r²SCAN+rVV10 predicts that CsSb4O6Cl in P6/mmm has a calculated band gap of 3.26 eV.
an optimally tuned hybrid predicts that tetragonal BeP2O4F4 in I4_122 has a calculated band gap of 11.79 eV.
HSE predicts that BiSI in F-43m has a calculated band gap of 2.58 eV. As measured, BiSI (Pnma) has a band gap of 1.63 eV (band-edge photoluminescence peak at room temperature).
r²SCAN+rVV10 gives Eu2PO3N in C2/m a calculated band gap of 0.88 eV.
r²SCANh gives rhombohedral NaLa3ZnO6 in R-3c a calculated band gap of 4.89 eV.
TASK gives elpasolite Rb2NaGaF6 a calculated band gap of 9.52 eV.
HSE gives monoclinic Ir3TeBr7 in Cm a calculated band gap of 2.19 eV.
r²SCAN gives hexagonal EuPt4Cu in P-6m2 a calculated band gap of 0.00 eV.
HSE gives tetragonal K2LiYBi2 in P-4m2 a calculated band gap of 1.78 eV.
r²SCAN predicts that Ti2Fe3Be in P63/mmc has a calculated band gap of 0.00 eV.
r²SCAN predicts that VW2Be3 in P63/mmc has a calculated band gap of 0.00 eV.
HSE predicts that tetragonal CsLiWS4 in I-4 has a calculated band gap of 2.86 eV.
HSE gives La3Ag3Sb4 in I-43d a calculated band gap of 0.82 eV.
r²SCAN gives KLi2AcBi2 in P-3m1 a calculated band gap of 0.95 eV.
r²SCAN predicts that monoclinic Ra2PbO4 in C2/m has a calculated band gap of 1.88 eV.
r²SCAN+rVV10 gives hexagonal Cs3Au3As2 in P6_3mc a calculated band gap of 1.16 eV.
HSEsol predicts that NaLuSe2 in R-3m has a calculated band gap of 2.63 eV.
HSE gives orthorhombic PrLuSe3 in Cmcm (remark: 4f levels left out) a calculated band gap of 1.01 eV. Experiment gives it an optical gap of 1.56 eV (at an unstated temperature, by diffuse reflectance).
HSE predicts that SrO2 in I4/mmm has a calculated band gap of 4.60 eV.
HSE predicts that trigonal Ag2PdCl6 in P-31m has a calculated band gap of 0.98 eV.
HSE gives BaHfF6 in Pmma a calculated band gap of 8.42 eV.
HSE gives Rb3PtH5 in P4/mbm a calculated band gap of 3.68 eV.
HSE gives monoclinic Ag3NbO4 in P2/c a calculated band gap of 1.81 eV.
HSE gives La2Cm4O9 in P31m a calculated band gap of 4.68 eV.
HSE predicts that rhombohedral Hf3ZrOs5Sn in R-3m has a calculated band gap of 0.65 eV.
r²SCAN+rVV10 predicts that CuPt-type In0.5Ga0.5As has a calculated band gap of 0.16 eV. In the lab, In0.5Ga0.5As (alloy) shows a band gap of 0.8 eV (polycrystal, 100 K, direct, n = 5e16 to 2.5e18 cm-3, photoconductivity).
HSE gives monoclinic Bi3O3(OH)S in C2/m a calculated band gap of 1.80 eV.
HSE gives monoclinic PbBiO2F in P2_1/m a calculated band gap of 3.27 eV.
r²SCAN predicts that monoclinic LiCu4FeO8 in C2/m has a calculated band gap of 0.00 eV.
HSE gives tetragonal Sr2SiP4 in I-42d a calculated band gap of 1.49 eV.
HSE predicts that As2SeS2 in P21/c has a calculated band gap of 2.52 eV. In the lab, As2SeS2 (amorphous) shows an optical gap of 1.79 eV (298 K, photon energy where absorption coefficient is about 8 cm-1, optical transmission).
HSE predicts that tetragonal LiTiF4 in I4_1md has a calculated band gap of 2.96 eV.